Simulation summary

When GaAl2As3 (I-4m2) is calculated with PET-OMAD-S (machine-learned potential), the shear modulus (VRH average) is 36.57 GPa, the Young's modulus (Voigt–Reuss–Hill average) is 92.61 GPa, the polycrystalline Poisson's ratio ν (Hill average) is 0.266, the estimated Vickers hardness (empirical correlation) is 5.522 GPa, the polycrystalline longitudinal elastic wave velocity vl is 5.215 km/s and the isotropic aggregate VS is 2.944 km/s.
We ran RPBE on CdZnS2 (P-4m2) (-2.4% biaxial strain in the (001) plane) and found that its cell volume per atom is 23.3 Å³ per atom.
We ran GGA-PBEsol on Mo2CSi (Pmm2) and found that its D(E) averaged from about 0.2 eV below to about 0.2 eV above EF is 0.482 states/eV per atom, its mean Fermi speed is 4.056 10⁵ m/s, its shear modulus (VRH average) is 95.54 GPa, its Young's modulus (Voigt–Reuss–Hill average) is 254.4 GPa, its polarization-averaged intraband plasma energy is 4.454 eV and its orientation-averaged ρλ product is 12.05 10⁻¹⁶ Ω m².
When YSeH (P-6m2) (uniaxial strain ε = +1.6% along [11-20]) is calculated with optB86b-vdW, the cell volume per atom is 16.6 Å³ per atom.
When AlAs (+2% (111) biaxial strain) is calculated with PET-MAD-S 1.6+D3(BJ) (machine-learned potential), the Tr(κL)/3 at room temperature is 85.67 W/(m·K), the κL perpendicular to c at room temperature is 85.67 W/(m·K), the c-axis component of the lattice thermal conductivity tensor at room temperature is 85.67 W/(m·K) and the average κL at room temperature (isotopically pure) is 85.67 W/(m·K). As measured, unstrained AlAs (zincblende, F-43m) has a thermal conductivity of 0.8 W/(cm K), a thermal conductivity of 91 W/(m K) (298 K) and a thermal conductivity of 0.91 W/(cm K) (300 K).
We ran GGA-PBEsol on HfSiC2 (P3m1) (external pressure of 6 GPa) and found that its lattice parameter a is 3.323 Å, its lattice parameter c is 5.245 Å, its density is 7.633 g/cc, its average nearest-neighbor distance is 1.925 Å, its shortest C–neighbor distance in the first coordination shell is 1.836 Å and its maximum distance from C to its first-shell neighbors is 2.201 Å.
We ran LDA on YB6 (Pm-3m) and found that its cell volume per atom is 9.5 Å³ per atom.
We ran GGA-PBEsol on zinc-blende ZnS (F-43m) (-1.5% biaxial strain in the (001) plane) (remark: without LO-TO splitting) and found that its highest Γ-point phonon frequency is 289 1/cm. Experiment gives unstrained ZnS (F-43m) a highest zone-centre phonon of 276.9 cm⁻¹ (inelastic neutron scattering at room temperature).